DFT results

When chalcopyrite ZnSiP2 (-3% uniaxial strain along [110], other dimensions held) is calculated with r2SCAN meta-GGA (remark: without LO-TO splitting), the highest optical phonon frequency at Γ is 509 cm-1. In the lab, unstrained ZnSiP2 (I-42d) shows a highest zone-centre phonon of 494 cm⁻¹ (optical phonon spectroscopy). When AuAg2Hf (I4/mmm, #139) (on the lattice of TiAg2Au) is calculated with HSE06 hybrid DFT (remark: doubtful: it relaxed to a cell whose proportions differ from the given one's by over 8%; without LO-TO splitting), the highest optical phonon frequency at Γ is 168 cm-1. We ran HSE06 hybrid DFT on Bi2O2Se (I4/mmm, #139) (+3% biaxial strain in the (100) plane) and found that its atomic volume is 19 A^3/atom. Experimentally, unstrained Bi2O2Se (I4/mmm) has a volume of 18.49 Å³/atom (diffraction). When ferroelectric NbLiO3 (-1% biaxial strain in the (0001) plane) is calculated with DFT-LDA, the calculated minimum direct energy gap is 3.617 eV. Experimentally, unstrained NbLiO3 (R3c) has a smallest direct gap of 4.12 eV (optical absorption). We ran r2SCAN meta-GGA on Sn2InNi3 (P6/mmm, #191) (-3% biaxial strain in the (0001) plane) and found that its atomic volume is 16 A^3/atom. We ran vdW-DF2 on Cu3Pt (P6_3/mmc, #194) and found that its atomic volume is 14 A^3/atom. We ran MS0 on NiRhCa (Imma, #74) and found that its density of electronic states g(E) within roughly 0.2 eV on either side of the Fermi level is 0.682 states/eV per atom. When LiF (I4/mmm, #139) is calculated with HSE06 hybrid DFT, the calculated energy band gap is 9.3 eV. In experiments on LiF (Fm-3m), the band gap is 13.6 eV (direct). When MgPbCdSnTe4 (P2/m) is calculated with HSE06 hybrid DFT, the atomic volume is 30 A^3/atom. We ran DFT (PBEsol) on Bi2Ca4SrO2 (Pmm2, #25) and found that its B_0 is 52 GPa. We ran HSE06 hybrid DFT on Ge2As2Te5 (P-3m1) (-2.25% uniaxial strain along [11-20], other dimensions held) (remark: doubtful) and found that its calculated energy band gap is 0.4 eV. We ran HSE06 hybrid DFT on SnCdPb2Se4 (R-3m, #166) and found that its calculated energy band gap is 0.6 eV. When CdRbSbBr3Cl3 (P1, #1) (+1.6% uniaxial strain along [100]) is calculated with AM05, the calculated minimum direct energy gap is 3.171 eV. When Hf3S3SeTe2 (P31m, #157) is calculated with r2SCAN+SOC (remark: doubtful: it includes the strain energy of another functional's geometry), the E_f is -1.5 eV/atom. When GaAl3N2P2 (P3m1) is calculated with DFT (PBEsol) (remark: without LO-TO splitting), the highest optical phonon frequency at Γ is 684 cm-1. We ran DFT (PBEsol) on Ru4NbTa3 (Imm2, #44) and found that its B_0 is 268 GPa. When CdMgSe2 (P-4m2, #115) (-3.6% biaxial strain in the (001) plane) is calculated with DFT (PBEsol), the calculated minimum direct energy gap is 1.358 eV. We ran vdW-DF-cx on ScSb3Se2Te4 (R3m, #160) and found that its harmonic mean of the directional hole effective masses is 0.198 m_e. When Mn4Mg4Si3Ge (I4mm, #107) is calculated with HISS (remark: not the ground state), the density of electronic states g(E) within roughly 0.4 eV on either side of the Fermi level is 0.234 states/eV per atom, the spin polarisation in the vicinity of the Fermi level is -16.89 % and the largest local magnetic moment (spin contribution) is 4.348 μB. When In5P4Sb (Imm2, #44) is calculated with r2SCANh, the calculated energy band gap is 0.7 eV. We ran r2SCAN meta-GGA on Rh2CuAl (Fm-3m) and found that its crystal density is 9.495 g cm⁻³, its ⟨d_NN⟩ is 2.563 Å, its a is 5.918 Å and its mean distance between the rhodium site and the 12 closest atoms is 2.695 Å. We ran SCAN on SrRu2GeAs (I4mm) (+2% biaxial strain in the (001) plane) and found that its calculated energy band gap is 0.0 eV. We ran PET-MAD-S 1.6+D3(BJ) (machine-learned potential) on InTlFr2Cl6 (Fm-3m, #225) and found that its B_0 is 23 GPa. We ran DFT-LDA on SrMg2S3 (P-3m1, #164) (remark: without LO-TO splitting) and found that its highest optical phonon frequency at Γ is 360 cm-1.